Computed values

InGa2Al3As6 (space group P3m1); PBEsol (remark: doubtful); lattice thermal conductivity in the c direction at room temperature 11.28 W/(m K)
AgAlGeSe4 (space group I-4, #82); r2SCAN+D3(BJ); average electron effective mass 0.22 m_e
Se2PtS6 (space group C2/m, #12); HSE06+D3(BJ); max. Γ phonon freq. (computed cell) 364.5 cm-1
C49 HfGe2, -3% isotropic strain within the (010) plane; PBEsol; volume per atom 16.8 Å^3/atom [measured: unstrained HfGe2 (Cmcm): volume 18.03 Å³/atom (diffraction)]
Pb3Si5 (space group Pmm2, #25); optB88-vdW; polycrystalline transverse sound velocity 1.846 km/s; Debye temperature derived from elastic moduli 203.4 K
K2NiF4-type Ca2SiO4, (100) in-plane biaxial strain of +2%, no out-of-plane cell relaxation; PBEsol; energy relative to the unstrained structure 9.939 meV/atom; ⟨σ_∥⟩ (tension positive) 7.152 GPa
NbAu (space group Pmma, #51), with the lattice vectors of NbPt; r2SCAN; softest optical mode frequency at q = 0 (negative if unstable) 83.97 cm-1
WRuIr2 (space group I-4m2, #119); TASK; density of electronic states g(E) within roughly 0.2 eV on either side of the Fermi level 0.655 states/eV per atom; avg. Fermi velocity v_F 5.127 10⁵ m/s
Rb2NaZnF6 (space group Fm-3m, #225); WC; volume per atom 15.1 Å^3/atom
LiHfSe2 (space group P-3m1, #164); HSE06; density of electronic states g(E) within roughly 0.4 eV on either side of the Fermi level 0.307 states/eV per atom; max. Γ phonon freq. (computed cell) 312.5 cm-1
BeCd3Se4 (space group I-42m, #121); HSE06; computed direct band gap 2.040 eV; m_h* (harmonic average over directions) 0.318 m_e
CaLa2Se4 (space group Fd-3m, #227); PET-MAD-S 1.6 (machine-learned potential) (remark: without LO-TO splitting); top zone-centre optical mode 197 cm-1
Sr2CaMgO4 (space group I-4m2, #119); r2SCAN+D3(BJ); computed energy gap 4.35 eV
LaLu3S8 (space group P1, #1); MACE-MPA-0 (machine-learned potential); E_form -1.71 eV/atom
C15 TaV2; r2SCAN; softest optical mode frequency at q = 0 (negative if unstable) 148.2 cm-1
Ca4RuIr3Ga2Si2 (space group Fmm2, #42); r2SCAN+rVV10; density of electronic states g(E) within roughly 0.4 eV on either side of the Fermi level 0.363 states/eV per atom
Ag2AsS3 (space group Imm2, #44), -1.5% isotropic strain within the (100) plane; PET-OMat-S (machine-learned potential) (remark: without LO-TO splitting); top zone-centre optical mode 351 cm-1
CsErS2 (space group R-3m, #166), +1.2% isotropic strain within the (0001) plane; PET-OMat-S (machine-learned potential) (remark: without LO-TO splitting); top zone-centre optical mode 260 cm-1
BiSbS2Te (space group P2/m, #10); rVV10; bulk elastic modulus 37 GPa
Ti2W5 (space group R-3m, #166); HISS; computed energy gap 0.00 eV
NiAs-type ScTe, +1% isotropic strain within the (11-20) plane; HISS; volume per atom 25.7 Å^3/atom
NaK2P (space group Fm-3m, #225); r2SCAN; computed energy gap 0.73 eV
Ir2InAl (space group P4/mmm); PBEsol; density of electronic states g(E) within roughly 0.2 eV on either side of the Fermi level 0.325 states/eV per atom; avg. Fermi velocity v_F 7.334 10⁵ m/s; G_Hill 90.72 GPa; polycrystalline Young's modulus (Hill) 239.1 GPa; elastic stiffness constant C11 374.0 GPa; elastic stiffness constant C12 112.0 GPa
Sr2MgCd3In2Sn2 (space group C2, #5); PET-OMAD-S (machine-learned potential); bulk elastic modulus 43 GPa
Pb3ZnSeTe3 (space group Amm2, #38); PBEsol; polycrystalline transverse sound velocity 1.481 km/s; Debye temperature derived from elastic moduli 156.0 K
Fr6Te2SeS (space group P3, #143); PBEsol; bulk elastic modulus 13 GPa
Sc3NiGa2Al3 (space group P-62m, #189); PBEsol; softest optical mode frequency at q = 0 (negative if unstable) 150.5 cm-1; phonon-limited in-plane resistivity ρ_ab at room temperature 29.64 μΩ-cm; ρ_ph(300 K) along c 28.90 μΩ-cm; λ_ep 0.179; electronic MFP λ_e (T = 300 K) 9.763 nm
ZnVGe (space group P4/nmm, #129); r2SCAN; density of electronic states g(E) within roughly 0.2 eV on either side of the Fermi level 0.493 states/eV per atom; intraband plasma frequency ω_p (isotropic average) 3.910 eV; basal-plane Drude plasma energy ħω_p 4.419 eV; bare c-axis plasma frequency ω_p,c 2.610 eV; ρ × λ (directional average) 14.29 10⁻¹⁶ Ω m²; resistivity–mean free path product in the basal plane 11.74 10⁻¹⁶ Ω m²
K2Li2SeTe (space group P4mm, #99), uniaxial [110] strain of -1.2%; PET-OMat-S (machine-learned potential); energy relative to the unstrained structure 0.492 meV/atom; uniaxial stress σ (positive in tension) -0.472 GPa
Cu4Zn2Si2Se5S3 (space group P1), +4.5% shear strain between [001] and [100]; r2SCAN; average nearest-neighbor distance 2.251 angstrom; d_min(Cu–first shell) 2.255 angstrom; maximum first-shell Cu–neighbour separation r_max 2.446 angstrom
Y2TiNiCu2Al3 (space group Amm2, #38); r2SCAN; density of electronic states g(E) within roughly 0.2 eV on either side of the Fermi level 0.825 states/eV per atom
Au2SnGeBr6 (space group R-3, #148); PBEsol; m_h* (harmonic average over directions) 0.232 m_e